DFT results

Li2GdAlS4 (space group I-42m, no. 121)
functional: r2SCAN
theoretical Eg^dir: 1.78 eV

MnICl (space group C2/m, no. 12)
functional: r2SCAN+U
theoretical Eg^dir: 3.24 eV

In2HfWO8 (space group P1, no. 1)
functional: r2SCANh
theoretical Eg^dir: 4.05 eV
density: 8.41 g/cm3

Be2MnI6 (space group Ibam, no. 72)
functional: r2SCAN+U+rVV10
theoretical Eg^dir: 3.72 eV

Sr2AsF (space group Pmmn, no. 59)
functional: r2SCAN
theoretical Eg^dir: 1.05 eV

Cs3AuSe2 (space group R-3c, no. 167)
functional: HSE06
theoretical Eg^dir: 2.77 eV
density: 4.60 g/cm3
energy above the convex hull of competing phases: -59 meV/atom

BeAl2O4 (space group P2_1/m, no. 11)
functional: r2SCAN
theoretical Eg^dir: 5.35 eV
observed: BeAl2O4 (Pnma): band gap 9.0 eV (single crystal, 300 K, estimate from VUV reflection and luminescence excitation spectra)

Mg5Ni2O8 (space group Immm)
functional: r2SCAN+U
theoretical Eg^dir: 1.30 eV

Pt(IO3)2 (space group P-1)
functional: r2SCAN+D4
theoretical Eg^dir: 1.00 eV

LiVO3 (space group R3, no. 146)
functional: r2SCAN+rVV10
theoretical Eg^dir: 2.59 eV
observed: LiVO3 (C2/c): band gap 3.1 eV (powder, 295 K, diffuse reflectance)

KTaF6 (space group F-43m, no. 216)
functional: HSE06
theoretical Eg^dir: 8.65 eV

Tl2MgSnSe4 (space group P42/mcm)
functional: HSE06
theoretical Eg^dir: 1.40 eV

ZnSeO3 (space group R-3, no. 148)
functional: HSE06
theoretical Eg^dir: 5.10 eV

OsAsPo (space group P2_1/c, no. 14)
functional: HSE06
theoretical Eg^dir: 1.62 eV

CaGa2Se4 (space group Cc, no. 9)
functional: HSE06
theoretical Eg^dir: 3.09 eV

SrB2O4 (space group I-4, no. 82)
functional: r2SCAN
theoretical Eg^dir: 6.52 eV

Rb2LiBiBr6 (space group Fm-3m, no. 225)
functional: HSE06
theoretical Eg^dir: 4.16 eV

CdI2 (space group R-3m, no. 166)
functional: HSE06+D3
theoretical Eg^dir: 3.39 eV
density: 5.92 g/cm3
observed: CdI2 (P63mc): smallest direct gap 3.8 eV (at an unstated temperature, by optical reflectivity, on a single crystal); CdI2 (phase not stated): density 5.7 g/cm³ (298 K)

rosiaite-type NiSb2O6 (space group P-31m)
functional: r2SCAN
theoretical Eg^dir: 2.44 eV
observed: NiSb2O6 (tetragonal trirutile, P42/mnm): band gap 3.2 eV (powder, nanostructure, UV-vis absorption)

KSiF5·H2O (space group Cm, no. 8)
functional: HSE06
theoretical Eg^dir: 9.52 eV

CaGaGeH (space group P3m1, no. 156)
functional: r2SCANh
theoretical Eg^dir: 1.89 eV
density: 4.37 g/cm3
energy above the convex hull of competing phases: -24 meV/atom

SCl2 (space group P21)
functional: HSE06
theoretical Eg^dir: 2.93 eV

AgHgSCl (space group Pbam, no. 55)
functional: HSE06
theoretical Eg^dir: 2.31 eV

Cs3Mo2Cl9 (space group P-3m1, no. 164)
functional: r2SCAN+rVV10
theoretical Eg^dir: 2.31 eV

CuFeO(AsO4) (space group C2/c, no. 15)
functional: HSE06
theoretical Eg^dir: 3.24 eV
density: 4.79 g/cm3

NeTl2Ca3O4 (space group P-3m1)
functional: r2SCAN+rVV10
theoretical Eg^dir: 2.59 eV

Sb2Se3 (space group I-43d, no. 220)
functional: HSE06
theoretical Eg^dir: 2.27 eV
observed: Sb2Se3 (Pnma): smallest direct gap 1.22 eV

UO2 (space group Cmce)
functional: r2SCAN+U
theoretical Eg^dir: 1.65 eV
observed: UO2 (Fm-3m): band gap 2.1 eV

CaLa4Si3O13 (space group P6_3, no. 173)
functional: r2SCAN
theoretical Eg^dir: 5.26 eV

Cs5TaS4Cl2 (space group Pmmn, no. 59)
functional: HSE06
theoretical Eg^dir: 3.79 eV
theoretical SOC-corrected band gap: 3.77 eV
density: 3.50 g/cm3
energy above the convex hull of competing phases: 55 meV/atom

Ba3CaAu2Bi2 (space group P4_2/mcm, no. 132)
functional: HSE06
theoretical Eg^dir: 1.07 eV

Rb4BeP2 (space group R-3m, no. 166)
functional: HSE06
theoretical Eg^dir: 1.84 eV